First-principles data

r2SCAN meta-GGA gives triclinic Mg3Nb4O13 (space group P-1, no. 2) (no spin) a V/N of 12.6 Å³ per atom.

r2SCAN meta-GGA predicts that rhombohedral Li6NpO6 (space group R-3m, no. 166) has a formation enthalpy of -2.50 eV atom⁻¹.

r2SCAN meta-GGA predicts that CsAu2F7 (space group C2/c) has a V/N of 18.4 Å³ per atom.

r2SCAN meta-GGA predicts that GdInF6 (space group P21/m) has a net magnetic moment μ of 0.88 μ_B/atom.

r2SCAN meta-GGA gives rhombohedral Ag2Sr(CO3)2 (space group R-3m, no. 166) a V/N of 13.7 Å³ per atom.

HSE06 hybrid DFT predicts that antifluorite Rb2O (space group Fm-3m) has a computed E_g of 2.78 eV.

r²SCAN+rVV10 predicts that MoCl3 (space group Pmmn) has a computed minimum direct band gap of 1.95 eV.

When MoO3 (α, orthorhombic, Pnma) is measured, the optical gap is 3.1 eV (powder, 298 K, approximate, UV-Vis diffuse reflectance). r²SCAN+rVV10 gives tetragonal MoO3 (space group P4/nmm, no. 129) a computed E_g of 0.11 eV.

r²SCAN+rVV10 gives NaLiBe2N2 (space group C2221) a V/N of 10.4 Å³ per atom.

DFT (PBE) gives tetragonal LaBi2O4I (space group P4/mmm, no. 123) a formation enthalpy of -1.88 eV atom⁻¹.

HSE06 hybrid DFT gives monoclinic Cu4Mn7O16 (space group C2/m, no. 12) a density of 5.27 g/cm^3.

r2SCAN meta-GGA gives tetragonal LaNi2P2 (space group P4/nmm, no. 129) a net magnetic moment μ of 0.00 μ_B/atom.

r2SCAN meta-GGA predicts that monoclinic CuCr2O4(SO4)2 (space group P21/c, no. 14) has a formation enthalpy of -1.45 eV atom⁻¹.

r2SCAN meta-GGA predicts that triclinic KSi3AsSe5 (space group P1, no. 1) has a V/N of 26.6 Å³ per atom.

DFT (PBE) gives rhombohedral GaCrO3 (space group R3c, no. 161) a formation enthalpy of -1.85 eV atom⁻¹.

In the lab, Rb3BP2 (C2/c) shows a volume of 32.33 Å³/atom (diffraction). r²SCAN+rVV10 predicts that monoclinic Rb3BP2 (space group C2/c, no. 15) has a V/N of 32.0 Å³ per atom.

r²SCAN+rVV10 predicts that orthorhombic KVBr3 (space group Pnma, no. 62) has a density of 3.85 g/cm^3, an E_hull (compound itself excluded from the hull) of -3 meV/atom and a cohesive energy of 3.63 eV atom⁻¹.

r²SCAN+U predicts that monoclinic NiP2O6 (space group C2/c, no. 15) has a formation enthalpy of -2.22 eV atom⁻¹.

Measurements on Li2BeF4 (R-3) find a formation enthalpy of -2274 kJ/mol, or -3.367 eV/atom (298 K). r2SCAN meta-GGA gives Li2BeF4 (space group Cm) a formation enthalpy of -3.29 eV atom⁻¹.

r²SCAN+rVV10 gives orthorhombic BaSb (space group Immm, no. 71) a density of 4.75 g/cm^3, an E_hull (compound itself excluded from the hull) of 82 meV/atom and a cohesive energy of 3.65 eV atom⁻¹.

a fit to the RPA's screening (on r²SCAN's bands) gives hexagonal RbAgC2 (space group P-6m2, no. 187) a screening wavenumber of 1.09 Å⁻¹.

r2SCAN meta-GGA predicts that Na7Cu2F11 (space group P-1) has a V/N of 13.3 Å³ per atom.

PET-MAD, by classical dynamics at 300 K predicts that rhombohedral LiRhZr2S6 (space group R-3, no. 148) (temperature: 800) has a linear thermal expansion coefficient at 300 K from molecular dynamics with a universal interatomic potential of 20.1 ×10⁻⁶ K⁻¹.

PBEsol against the same mixture gives hexagonal CaNi3In2 (space group P6/mmm, no. 191) (compare: mixture) a PBEsol decomposition energy ΔE_decomp (compound minus competing-phase mixture) of 7 meV/atom.

DFT (PBE) predicts that trigonal BiBO2F2 (space group P3121, no. 152) has a computed minimum direct band gap of 3.81 eV.

HSE06 hybrid DFT predicts that α-NaAlO2 has a computed minimum direct band gap of 6.90 eV.

Experimentally, MnO (Fm-3m) has a band gap of 4.13 eV (powder, UV-vis spectroscopy). PBEsol+DMFT at 600 K, paramagnetic predicts that wurtzite MnO (space group P63mc) has a largest DMFT instantaneous on-site magnetic moment (z component) of 4.83 Bohr magnetons, a maximum persistent local magnetic moment along one axis in the paramagnetic state (DMFT) of 4.8 Bohr magnetons and a paramagnetic bandgap E_g calculated with DMFT of 2.3 eV.

When YCo (amorphous) is measured, the saturation moment per atom is 0.3 μB (film, 4.2 K). r2SCAN meta-GGA predicts that CrB-type YCo (space group Cmcm, no. 63) has a net magnetic moment μ of 0.00 μ_B/atom.

DFT (PBE) predicts that tetragonal NaGdO2 (space group I41/amd, no. 141) has a maximum on-site magnetic moment of 6.79 Bohr magnetons, a volume magnetization μ_0M of 0.00 T and a ferromagnetic stabilization energy relative to the lowest competing magnetic order of -10 meV per magnetic atom.

r²SCAN+U gives tetragonal MnCrAsO6 (space group P42nm, no. 102) a net magnetic moment μ of 0.00 μ_B/atom.

r2SCAN meta-GGA gives rhombohedral CsMg4Sn2 (space group R-3m, no. 166) a density of 3.57 g/cm^3, an E_hull (compound itself excluded from the hull) of 38 meV/atom, a cohesive energy of 2.22 eV atom⁻¹ and a DOS at E_F of 0.29 per eV per atom.

r2SCAN meta-GGA gives HfRu3B (space group Pm-3m) a formation enthalpy of -0.52 eV atom⁻¹.